DFT results

Ta₂W₃Ti₂ (space group R3̄m, no. 166) / LDA / V/N: 15.8 Å3/atom
CaLaAgSSe₂ (space group Cmcm, no. 63) / PET-MAD-S 1.6 (machine-learned potential) / heat of formation: -1.76 eV/atom
aluminium(I) oxide (Al₂O) (space group I4₁/amd, no. 141) / HSE06 / computed electronic band gap: 0.00 eV
BaIr₂Ga₅ (space group Immm, no. 71) / vdW-DF-cx / density of states within about 0.2 eV of the Fermi energy: 0.445 states/eV per atom
SrMoS4 (space group I41/amd), +4.5% biaxial strain in the (001) plane, other dimensions held / TASK / average electron effective mass: 0.86 m_0
ordered Zn₀.₂Hg₀.₈Se₀.₄Te₀.₆ (space group I4̄m2, no. 119), biaxially strained by +1% in the (001) plane / Stillinger-Weber (force field) / V/N: 30.6 Å3/atom
Al₃B₅Sb₅As₃ (space group P3m1, no. 156) / HSE06 (remark: doubtful: it includes the strain energy of another functional's geometry) / heat of formation: 0.21 eV/atom
NiSn₄ (space group P3₁21, no. 152), cell parameters taken from IrSn₄ / r²SCAN / bulk elastic modulus: 60 GPa
AgHgInTe3 (space group Cc) / PBEsol / heat of formation: -0.19 eV/atom
Cu₄As₆N₁₂O (space group I4̄3m, no. 217) / HSE06 / computed electronic band gap: 0.00 eV
HgGaCl₄ (space group P1̄, no. 2), +2.4% [100] uniaxial strain / PBEsol+D3 / computed electronic band gap: 2.85 eV
Sc₃SiS₂ (space group Immm, no. 71), biaxially strained by +1% in the (001) plane / r²SCAN / density of states within about 0.2 eV of the Fermi energy: 0.297 states/eV per atom / elastic strain energy: 2.298 meV/atom / average in-plane stress (σxx + σyy)/2 (tensile > 0): 1.928 GPa
ordered GaSi₀.₅Ge₀.₅O₃ (space group P31m, no. 157), pressure: 12 GPa / PBEsol / V/N: 11.2 Å3/atom
K₂TlInSb₂ (space group Cm, no. 8) / LAK / computed electronic band gap: 0.30 eV
LiHfIrSn (space group F4̄3m, no. 216) / PBEsol (remark: doubtful) / average electron effective mass: 6.76 m_0
NpAsS (space group P4/nmm, no. 129) / r²SCAN / total magnetic moment per atom: 1.27 μ_B/atom
Ti₂NiAl₃ (space group R3̄m, no. 166), cell parameters taken from Hf₂NiAl₃ / PBEsol / transverse elastic wave velocity in the polycrystal: 4.344 km/s / Debye temperature (elastic): 566.1 K
L12-ordered CoNi₃ / r²SCAN (remark: doubtful: the cell is unstable against strain in DFT) / single-crystal elastic constant C11: 168.8 GPa / single-crystal elastic constant C12: 241.8 GPa / single-crystal elastic constant C44: 145.3 GPa
CoPd₄Al₅ (space group P4/mmm, no. 123) / r²SCAN / density of states within about 0.2 eV of the Fermi energy: 0.294 states/eV per atom / spin polarisation of the electronic states near the Fermi level: 1.86 % / largest local spin magnetic moment μ_spin: 0.977 Bohr magnetons
TiSn3S7Se (space group R3m), +2% uniaxial strain along [0001], other dimensions held / PBEsol / elastic strain energy: 2.206 meV/atom / uniaxial stress (tension positive): 1.662 GPa
Ca3MgO12 (space group C2) / r²SCAN / heat of formation: -1.50 eV/atom
ordered MnS₀.₅Te₀.₅ (space group Pmc2₁, no. 26) / AM05 / density of states within about 0.2 eV of the Fermi energy: 0.546 states/eV per atom / spin polarisation of the electronic states near the Fermi level: -53.98 % / largest local spin magnetic moment μ_spin: 4.073 Bohr magnetons
Zr₈Pt (space group I4/mmm, no. 139) / SCAN+rVV10 (remark: doubtful: it includes the strain energy of another functional's geometry) / heat of formation: -0.23 eV/atom
EuRuAs (space group P4/nmm) / LDA (VWN) / density of states within about 0.2 eV of the Fermi energy: 1.249 states/eV per atom / spin polarisation of the electronic states near the Fermi level: 29.10 % / largest local spin magnetic moment μ_spin: 6.733 Bohr magnetons
half-Heusler TiNiGe (space group F-43m), +2.4% uniaxial strain along [111], other dimensions held / PBEsol / computed electronic band gap: 0.57 eV
YLuAu6 (space group Pmm2), +1.5% uniaxial strain along [001], other dimensions held / PBEsol / computed electronic band gap: 0.00 eV
Li5PTe (space group P4/mmm) / vdW-DF3-opt2 / average electron effective mass: 0.43 m_0
Ca₃MgW₄O₁₆ (space group C2, no. 5) / HSE06+BSE / lowest direct exciton binding energy: 1.403 eV / lowest dipole-allowed exciton energy: 3.589 eV / refractive index at λ = 589 nm from the Bethe–Salpeter equation: 2.127
Sc₂FeCo (space group P4/mmm, no. 123) / PBEsol / ρ: 5.840 g/cm^3 / mean nearest-neighbour distance: 2.662 Å / unit-cell edge length a: 3.074 Å / c: 6.159 Å / average nearest-neighbor distance at the 8-coordinate Sc site: 2.664 Å
Ba₂CoPtN (space group P4/mmm, no. 123), pressure: 2 GPa / PBEsol / unit-cell edge length a: 5.538 Å / c: 3.464 Å / ρ: 8.480 g/cm^3 / mean nearest-neighbour distance: 2.454 Å / shortest Co nearest-neighbour distance: 1.732 Å / maximum first-shell Co–neighbour separation r_max: 1.732 Å
L12 LuPd₃ / LDA / V/N: 15.7 Å3/atom; vs experiment: volume = 16.35 Å³/atom (diffraction)
Pd₆AlBi (space group Amm2, no. 38) / PET-OMat-S (machine-learned potential) (remark: without LO-TO splitting) / highest phonon wavenumber at q = 0 (without LO–TO splitting): 218 cm-1